DFT-LDA gives bismuth dioxide (C2/c) a frequency of the lowest Γ-point optical mode (negative values denote imaginary frequencies) of 57.43 cm-1.
DFT-LDA gives the Hf-Pd-Zn compound HfPd6Zn (P4/mmm) a mean density of states in a window of roughly ±0.2 eV centred on EF of 0.758 states/eV per atom.
vdW-DF-C09 gives As2BrIZn4 (I-4) an electron effective mass m* of 0.10 m₀.
r²SCAN predicts that the palladium ruthenium silicide Pd3RuSi8 (Pm-3m) (remark: doubtful) has a mean density of states in a window of roughly ±0.4 eV centred on EF of 0.208 states/eV per atom.
HSE predicts that Na3LuBrCl5 (P1) has a cell volume per atom of 27 Å3/atom.
In experiments on BiSI (Pnma), the highest zone-centre phonon is 284 cm⁻¹ (film, Raman). MACE-MPA-0+D3(BJ) (machine-learned potential) predicts that BiSI (P21/m) (remark: doubtful: it relaxed to a cell whose proportions differ from the given one's by over 8%; without LO-TO splitting) has a top zone-centre optical mode of 261 cm-1.
GGA-PBEsol predicts that half-Heusler GePdTi has a cell parameter a of 5.884 angstrom, a volumetric mass density of 7.399 g/cm^3 and an average nearest-neighbor distance ⟨dNN⟩ of 2.548 angstrom.
TASK predicts that Ag2HgS4Si (Pmn21) has an electron effective mass m* of 0.29 m₀.
DFT-LDA predicts that the barium iridium nickel oxide Ba2IrNiO6 (Fm-3m) ((001) biaxial strain, ε = +2%) has a total magnetic moment per atom of 0.4 μ_B/atom.
PET-OMat-S (machine-learned potential) gives Cd2Se3Te2Zn3 (R3m) (+1% biaxial (11-20) strain at constant perpendicular cell length) an elastic strain energy of 1.812 meV atom⁻¹ and an average in-plane stress (tensile positive) of 0.998 GPa.
r²SCAN predicts that ilmenite-type cadmium metastannate (+1.5% uniaxial strain parallel to [11-20]) has an elastic strain energy of 1.634 meV atom⁻¹ and a uniaxial stress (+ tensile, − compressive) of 2.717 GPa.
QSGW predicts that ZrSiC2 (P3m1) (+1.2% biaxial strain in the (0001) plane) has a calculated smallest direct gap of 1.501 eV.
HSE12+SOC predicts that the Zr-Ni-Cu compound ZrNi4Cu (F-43m) has a calculated E_gap of 0.0 eV.
r2SCAN+D3(BJ) predicts that Zn5S2Se2Te (R3m) (-1.5% biaxial strain in the (10-10) plane) has an elastic strain energy of 3.896 meV atom⁻¹ and an average in-plane stress (tensile positive) of -1.896 GPa.
r²SCAN gives ordered Sn0.25Ge0.125Si0.625 (Pmm2) a cell volume per atom of 24 Å3/atom.
HSE gives CuSSbSi (R3m) a calculated E_gap of 1.0 eV.
rVV10 gives HfS3TeZr (Cm) a formation energy per atom of -1.5 eV per atom.
PET-OMAD-S (machine-learned potential) predicts that Ga7NP6 (I-4m2) has a frequency of the lowest Γ-point optical mode (negative values denote imaginary frequencies) of 58.35 cm-1.
r²SCAN predicts that the Ag-Cd compound Ag4Cd (Immm) (cell parameters taken from Ag4Zn) (remark: without LO-TO splitting) has a top zone-centre optical mode of 176 cm-1.
HSE predicts that the tin aluminum selenide SnAlSe (P4/nmm) has a formation energy per atom of 0.0 eV per atom.
r²SCAN gives Cd2SnO4 (Pbam) (+2.25% uniaxial strain along [001]) a calculated smallest direct gap of 1.158 eV.
EAM (force field) predicts that the Fe-Pt-Pd-Ni compound FePtPdNi5 (P4/mmm) has a frequency of the lowest Γ-point optical mode (negative values denote imaginary frequencies) of 94.27 cm-1.
r²SCAN predicts that C54 titanium disilicide (-2.4% uniaxial strain parallel to [100]) has a mean density of states in a window of roughly ±0.2 eV centred on EF of 0.348 states/eV per atom, an elastic strain energy of 8.482 meV atom⁻¹ and a uniaxial stress (+ tensile, − compressive) of -8.436 GPa.
GGA-PBEsol gives the Co-Ag-Al compound Co2AgAl3 (P4/mmm) a mean density of states in a window of roughly ±0.2 eV centred on EF of 0.515 states/eV per atom, a Voigt–Reuss–Hill shear modulus of 67.72 GPa, a Young's modulus (Voigt–Reuss–Hill average) of 176.7 GPa, an elastic modulus C11 of 262.9 GPa, an elastic modulus C12 of 90.86 GPa and an elastic modulus C13 of 129.1 GPa.